DFT results

We ran vdW-DF3-opt2 on CsHBr2 [I4/mcm] (+2.25% shear strain between [110] and [001]) and found that its calculated Eg is 4.30 eV. We ran HSE06 on IrRu3Zr2Si2Ge [Amm2] and found that its mean atomic volume is 15.0 Å^3/atom. We ran PBEsol on AmBr3 [P6_3/m] and found that its elastic constant C44 is 25.52 GPa, its highest spin magnetic moment among all atomic sites is 5.941 μ_B, its νH is 0.276, its longitudinal wave velocity of the polycrystalline aggregate is 2.736 km/s, its polycrystalline transverse sound velocity is 1.521 km/s and its Debye temperature (elastic) is 165.3 K. When rhombohedral perovskite AlBiO3 is calculated with r2SCAN, the electron band mass is 0.38 mₑ. We ran PET-OMat-S (machine-learned potential) on WHf2S2Se4 [P3m1] (remark: doubtful: it includes the strain energy of another functional's geometry) and found that its formation energy per atom is -0.99 eV atom⁻¹. When Sr4PBiS [I4mm] is calculated with HSE06, the calculated Eg is 1.05 eV. When PbSiCl6 [Fm-3m] is calculated with PBEsol+D3, the calculated Eg is 1.64 eV. We ran GLLB-SC on AgLiB2S4 [I-4] (+3.38% shear strain between [110] and [001]) (remark: doubtful) and found that its hole effective mass (harmonic mean over directions) is 1.151 mₑ. We ran r2SCAN on PbSnMo6 [Pm-3] (+1.5% biaxial strain in the (001) plane, other dimensions held) and found that its ⟨dNN⟩ is 2.627 Å, its shortest Sn–neighbor distance in the first coordination shell is 2.867 Å and its maximum distance from Sn to its first-shell neighbors is 2.896 Å. When Co3CrS6 [R-3] is calculated with MACE-MPA-0 (machine-learned potential), the elastic constant C44 is 44.50 GPa, the νH is 0.247, the longitudinal wave velocity of the polycrystalline aggregate is 5.485 km/s, the polycrystalline transverse sound velocity is 3.179 km/s and the Debye temperature (elastic) is 422.7 K. When SrS3 [Aea2] (+2.4% biaxial strain in the (001) plane, other dimensions held) is calculated with GLLB-SC, the electron band mass is 0.87 mₑ. We ran PBEsol+DMFT on CrZr5N6 [C2/m] (on the lattice of Ti5CrN6) and found that its largest long-lived d-shell local moment in the paramagnetic state is 1.197 μ_B, its max. instantaneous d moment is 2.075 μ_B and its quasiparticle mass enhancement factor m*/mb is 1.775. Measurements on Pb2BO3Br (P321) find a band gap of 3.33 eV (UV absorption edge). When Pb2BO3Br [P321] is calculated with LAK, the calculated lowest direct bandgap is 3.825 eV. We ran PBEsol on K4LiCuAsP [Cm] and found that its electron band mass is 0.26 mₑ. We ran r2SCAN on SiN2 [Pa-3] (+2.4% biaxial strain in the (001) plane) (remark: doubtful) and found that its hole effective mass (harmonic mean over directions) is 0.710 mₑ. We ran HSE06+D3(BJ) on Nb2Pt2Se5Te3 [P3m1] and found that its calculated Eg is 0.00 eV. When BiSF [P4/nmm] is calculated with PET-OMAD-S+D3(BJ) (machine-learned potential), the elastic constant C44 is 26.44 GPa and the νH is 0.333. When CdMnSi [P4/nmm] (on the lattice of MgMnSi) is calculated with PBEsol+DMFT, the calculated Eg is 0.00 eV. We ran rev-vdW-DF2 on Ga2In4N5As [P3m1] and found that its mean density of states in a window of roughly ±0.4 eV centred on EF is 0.207 states/eV per atom. Experimentally, AlLaSrO4 (tetragonal, I4/mmm) has a density of 5.93 g/cm³. We ran r2SCAN on AlLaSrO4 [I4mm] and found that its a-axis lattice constant is 3.766 Å, its c is 12.51 Å, its D_calc is 5.943 g/cc and its ⟨dNN⟩ is 2.089 Å. When Al3BAs3Sb [Amm2] is calculated with MACE-MPA-0 (machine-learned potential), the mean atomic volume is 22.2 Å^3/atom. When ZnCu2SiS3Te [P1] is calculated with PET-OMat-S (machine-learned potential), the polycrystalline transverse sound velocity is 2.619 km/s and the Debye temperature (elastic) is 319.1 K. We ran PBEsol on Al3Ag4 [I4mm] (-1.2% biaxial strain in the (001) plane) (remark: doubtful) and found that its mean density of states in a window of roughly ±0.2 eV centred on EF is 0.362 states/eV per atom. We ran LDA on ReVSe3Te [Pm] and found that its mean density of states in a window of roughly ±0.2 eV centred on EF is 0.446 states/eV per atom.